## Hf2CSn MAX phase [P63/mmc], neutral N interstitial, 32-atom cell
PBE results
density of states N(E) averaged over approximately E_F ± 0.4 eV: 0.318 states/eV per atom

## ScGa2In3N6 [C2/m]
PBEsol results
polycrystalline longitudinal sound velocity: 6.685 km/s
S-wave velocity of the polycrystalline material: 3.730 km/s
elastic Debye temperature θ_D: 550.6 K

## antifluorite Ca2Si, (111) slab, 8.3 Å thick
PBE results
remark: doubtful: it includes the strain energy of another functional's geometry
E_surf: 0.50 J m⁻²

## GaAl3As4 [R3m], Pb substituting for Al (site 3 of 3), 1 in 12
LDA results
lattice parameter along the a axis: 4.019 Å
unit cell dimension c: 39.24 Å
avg. dopant–NN distance (4 neighbors): 2.691 Å
relative change in volume per atom: 2.527 %

## HfZrO4 [P2_1/m], (010) slab, 5.4 Å thick
HSE06@PBE results
calculated minimum direct band gap: 5.000 eV

## CoCu [R-3m], (11-20) slab, 4.9 Å thick
AM05 results
workfunction: 4.21 eV

## WCr2Si6 [C222], (001) slab, 12.8 Å thick
r2SCAN results
remark: doubtful
workfunction: 4.19 eV

## Nb2MoWS4Se4 [Pm]
rVV10 results
V/N: 20.8 Å3/atom

## MoTaTe4 [P-6m2], neutral Te interstitial, 24-atom cell
PBE results
density of states N(E) averaged over approximately E_F ± 0.4 eV: 0.306 states/eV per atom

## zinc-blende CdTe [F-43m]
PBE results
remark: doubtful: it includes the strain energy of another functional's geometry
E_form: -0.45 eV per atom
experiment: formation enthalpy = -23 kcal/mol

## Cu2Co2AsSb [P4mm], neutral Cu antisite on the Sb site (Cu_Sb), calculated in a cell of 24 atoms
PBE results
average outward breathing displacement of the defect's nearest neighbours: -0.118 Å
displacement d_max of the most displaced host atom: 0.256 Å

## NiClI [R3m], 2D form, 1 monolayer
revPBE results
maximum spin magnetic moment on a single atom: 1.366 Bohr magnetons

## MnV [Pm-3m]
PBEsol results
V/N: 11.4 Å3/atom
experiment: volume = 12.19 Å³/atom (diffraction)

## α-Sr3P2O8, F at the O position (F_O) (2-fold site), 3.12% F doping
r2SCAN results
lattice parameter along the a axis: 5.386 Å
unit cell dimension c: 20.13 Å
average distance from the dopant site to its nearest neighbor: 2.222 Å
relative change in volume per atom: 1.313 %

## L12 AuCu3 [Pm-3m], (111) slab, 8.6 Å thick
PBEsol results
workfunction: 5.01 eV

## Bi3Se4 [R-3m]
PET-MAD-S 1.6 (machine-learned potential) results
remark: doubtful: it includes the strain energy of another functional's geometry
E_form: -0.33 eV per atom
experiment: formation enthalpy = -204.5 kJ/mol, or -0.3028 eV/atom (powder, 298 K, EMF of concentration cells)

## MgZnAl4O8 [F-43m]
SevenNet-0 (machine-learned potential) results
bulk modulus B: 181 GPa

## SrCu2Sb2 [P4/nmm], (100) slab, 4.5 Å thick
PBEsol results
workfunction: 3.90 eV

## Zn2SSe [R3m], (11-20) slab, 5.9 Å thick
revPBE+D3(BJ) results
ionization potential (IP): 5.77 eV

## Ni3AuIn2 [I4mm], (100) surface, 5.8 Å film
PBEsol results
density of states N(E) averaged over approximately E_F ± 0.2 eV: 0.889 states/eV per atom

## Ge2Si3 [C2/m], P at the Ge position (P_Ge) (next to 4 Ge), sublattice concentration 1/12
r2SCAN+rVV10 results
remark: doubtful: it includes the strain energy of another functional's geometry
substitution energy E_sub: 0.57 eV

## Ti2RuAl [P4/mmm], (110) slab, 4.4 Å thick
PBEsol results
E_surf: 2.06 J m⁻²

## NbMo2 [Fmmm]
PBEsol results
lattice parameter along the a axis: 3.172 Å
unit-cell edge length b: 4.518 Å
unit cell dimension c: 13.37 Å
theoretical density: 9.870 g/cm³
average nearest-neighbor distance: 2.702 Å
min. internuclear distance: 2.674 Å

## B8 MgTe, (10-10) slab, 18.3 Å thick
MS2 results
electron affinity: 4.50 eV

## In2GaAlO6 [R3], neutral vacancy on the Ga sublattice (V_Ga), calculated in a cell of 40 atoms
PBE results
calculated largest gap near E_F: 1.549 eV
calculated E_LUMO − E_HOMO: 0.051 eV

## WP2 [Cmc2_1]
LDA results
remark: doubtful: it includes the strain energy of another functional's geometry
E_form: -0.48 eV per atom

## TaNb3P4 [C2], neutral Nb antisite on the Ta site (Nb_Ta), calculated in a cell of 32 atoms
PBEsol results
remark: doubtful
calculated E_LUMO − E_HOMO: 0.127 eV

## face-centered cubic Pt, (001) slab, 11.9 Å thick
PBE results
remark: doubtful
density of states N(E) averaged over approximately E_F ± 0.2 eV: 1.962 states/eV per atom

## simple cubic Ge [Pm-3m], substitutional Si (Si_Ge), sublattice concentration 1/32
SevenNet-l3i5 (machine-learned potential) results
substitution energy E_sub: 0.36 eV

## GeSiO4 [Cmmm], (010) surface, 6.2 Å film
PBE results
electron affinity: 5.66 eV

## HfZrSe3Te [P2_1/m]
PET-OMat-S (machine-learned potential) results
remark: doubtful: it includes the strain energy of another functional's geometry
E_form: -1.20 eV per atom

## orthorhombic Cd2SnO4, (010) slab, 10.0 Å thick
PBE+D3 results
electron affinity: 5.23 eV